Calculated properties

| Crystal | Symmetry | Case | expt. | Theory | Remark | Result |
|---|---|---|---|---|---|---|
| monoclinic InSH | Pm, monoclinic | -2% uniaxial deformation along [001] | - | TPSSh | - | calculated minimum direct band gap 2.623 eV |
| monoclinic La₂TaNbO₈ | C2, monoclinic | ε_biax = +1.6% in the (100) plane, all other strains zero | - | HSE06 | - | calculated minimum direct band gap 5.584 eV |
| RaCd2P2 | P-3m1 | - | - | HSE06 | - | calculated minimum direct band gap 1.209 eV |
| triclinic C₄H₁₂Br₆O₄Ta₂ | P1̄, triclinic | - | - | optB86b-vdW | - | calculated minimum direct band gap 2.548 eV |
| triclinic C₈H₆BrN₃O₂ | P1̄, triclinic | - | - | r2SCAN0 | - | calculated minimum direct band gap 4.923 eV |
| davemaoite (calcium metasilicate) | Pm3̄m, cubic | -3% uniaxial deformation along [001] | - | HSE06 | - | calculated minimum direct band gap 7.087 eV; direction-averaged hole mass m_h (harmonic mean) 0.864 m0; strain energy 8.307 meV atom⁻¹; stress along the uniaxial loading direction (positive for tension) -9.889 GPa |
| monoclinic Hf₂TiPtSe₈ | P2/m, monoclinic | under 2 GPa | - | HSE06 | doubtful | calculated minimum direct band gap 0.432 eV |
| rhombohedral Ir₄As₄TeS₃ | R3, rhombohedral | - | - | revPBE0 | - | calculated minimum direct band gap 3.122 eV; median photon energy of the optical transitions 5.788 eV |
| zinc blende magnesium selenide | - | [001]–[110] shear strain: +1.12% | unstrained MgSe (zinc blende, F-43m): band gap 4.05 eV (300 K) | HISS+SOC | - | calculated minimum direct band gap 3.908 eV; direction-averaged hole mass m_h (harmonic mean) 0.534 m0 |
| monoclinic WSSe | Pm, monoclinic | +1.5% uniaxial deformation along [001] | WSSe (alloy, P63/mmc): optical gap 1.77 eV (1 layer, micro-photoluminescence peak) | HSE06@PBE | - | calculated minimum direct band gap 1.713 eV |
| rock salt yttrium nitride | Fm3̄m, cubic | - | smallest direct gap 1.45 eV (powder, optical absorption edge) | GW (G0W0@HSE06) | - | calculated minimum direct band gap 1.629 eV |
| rhombohedral Ba₃ZnSe₄ | R3̄c, rhombohedral | -0.8% uniaxial deformation along [0001] | - | GW (G0W0@HSE06) | - | calculated minimum direct band gap 3.179 eV; median photon energy of the optical transitions 6.981 eV |
| orthorhombic nitrogen (N) | Immm, orthorhombic | under 1.5 GPa | N2 (Pa-3): optical gap 8.5 eV (film, 6 K, VUV absorption) | HSE06+D3 | - | calculated minimum direct band gap 9.457 eV |
| orthorhombic PbZn₃SSe₃ | Pmm2, orthorhombic | +0.5% uniaxial deformation along [010] | - | MN12-SX | - | calculated minimum direct band gap 2.124 eV |
| C6H10S2 | P21/c | +1.5% biaxial strain in the (001) plane, other dimensions held | - | HISS | - | calculated minimum direct band gap 5.389 eV; direction-averaged hole mass m_h (harmonic mean) 1.607 m0 |
| cotunnite (lead chloride) | Pnma, orthorhombic | [010]–[100] shear strain: +2.25% | unstrained PbCl2 (orthorhombic, Pnma): band gap 4.88 eV (298 K) | mTASK | - | calculated minimum direct band gap 5.957 eV |
| Cs2HfBr5I | I4mm | +2% biaxial strain in the (110) plane | - | PBEsol | - | calculated minimum direct band gap 2.648 eV |
| cubic SrCaRuH₆ | F4̄3m, cubic | - | - | revPBE0 | - | calculated minimum direct band gap 4.604 eV |
| trigonal InGa₃SbAs₃ | P3m1, trigonal | - | - | HSE06 | - | calculated minimum direct band gap 0.331 eV |
| Y4GaInN6 | C2/m | - | - | GW (G0W0@r2SCAN) | - | calculated minimum direct band gap 2.256 eV |
| monoclinic Sn₃PtSSe₇ | Cm, monoclinic | - | - | optB88-vdW | - | calculated minimum direct band gap 0.516 eV |
| rhombohedral HgPb₃S₃Se | R3m, rhombohedral | - | - | HSE06 | - | calculated minimum direct band gap 1.061 eV |
| rhombohedral GeBi₂Te₄ | R3̄m, rhombohedral | -3.6% uniaxial deformation along [112̄0] | unstrained GeBi2Te4 (R-3m): band gap 0.18 eV | mBJ | - | calculated minimum direct band gap 0.784 eV |
| PoBiBr | P3m1 | +3% uniaxial strain along [11-20] | - | optB88-vdW | - | calculated minimum direct band gap 0.600 eV |
| orthorhombic Ca₃NbN₃ | Cmcm, orthorhombic | - | - | HSE06 | - | calculated minimum direct band gap 1.280 eV; direction-averaged hole mass m_h (harmonic mean) 0.496 m0 |
| orthorhombic Na₂SnBr₄ | Cmmm, orthorhombic | - | - | DD-RSH-CAM | - | calculated minimum direct band gap 4.512 eV |
| CaAu2SiSe4 | I222 | - | - | BLYP | - | calculated minimum direct band gap 2.112 eV |
| trigonal zirconia (ZrO₂) | P3₁21, trigonal | - | ZrO2 (monoclinic, P21/c): smallest direct gap 5.3 eV (electron energy loss spectroscopy) | PBEsol | - | calculated minimum direct band gap 4.773 eV |
| K2CdSnBr6 | R3 | - | - | HSE06 | - | calculated minimum direct band gap 3.040 eV; direction-averaged hole mass m_h (harmonic mean) 0.809 m0 |
| chalcopyrite AgAlS2 | I-42d | +1.5% shear strain between [110] and [001] | unstrained AgAlS2 (I-42d): band gap 3.19 eV (single crystal, 300 K, thermoreflectance) | GW (G0W0@PBEsol) | - | calculated minimum direct band gap 3.020 eV |
| monoclinic C₄Br₂F₆Te | C2/c, monoclinic | using the C₄Cl₂F₆Te cell parameters | - | SG4 | - | calculated minimum direct band gap 2.458 eV |
| MgAu2SnS4 | I-42m | - | - | PBEsol0 | - | calculated minimum direct band gap 1.133 eV |